| crystal | space group | system | theory | remark | computed lowest direct bandgap [eV] | measured |
|---|---|---|---|---|---|---|
| NaCl-type sodium hydride | - | - | r2SCAN+D3(BJ)-ATM | - | 5.330 | - |
| Pb$_3$SSe$_2$ | No. 164 | - | HSE06@PBE | - | 0.566 | - |
| hexagonal cadmium selenide | - | - | r2SCAN+D3(BJ) | - | 1.120 | band gap = 1.7 eV (300 K) |
| Sr2ZrTiO6 | Amm2 | - | r2SCAN+rVV10 | - | 2.875 | - |
| aluminum oxychloride | No. 59 | uniaxial strain ε = -2% along [100] | HSE06@PBE | - | 7.393 | - |
| Ga$_3$AlN$_4$ | No. 156 | (0001) biaxial strain, ε = +0.5% | HSE06@PBE | - | 3.806 | Ga3AlN4 (alloy, P63mc): band gap = 3.95 eV (film, 106 nm, 300 K, spectroscopic ellipsometry) |
| wurtzite aluminum antimonide | - | - | GW (G0W0 from PBE) | - | 1.647 | AlSb (F-43m): smallest direct gap = 2.22 eV (300 K) |
| Zr$_3$TiO$_6$Te$_2$ | No. 6 | constrained to the Zr$_3$TiO$_6$Se$_2$ lattice | PBE | doubtful: the gap is so narrow that the bands may be crossed or inverted | 0.217 | - |
| K$_4$CdAs$_2$ | No. 166 | constrained to the K$_4$ZnAs$_2$ lattice | HSE06@PBE | - | 1.509 | - |
| Sc$_4$InN$_5$ | No. 87 | (100) biaxial strain, ε = -2.4% | HSE03 | - | 2.429 | - |
| Ca$_3$SbN | No. 221 | uniaxial strain ε = -2% along [110] | PW91 | - | 0.347 | - |
| Sr$_2$HfSnO$_6$ | No. 83 | constrained to the Sr$_2$HfPbO$_6$ lattice | HSE06@PBE | - | 4.837 | - |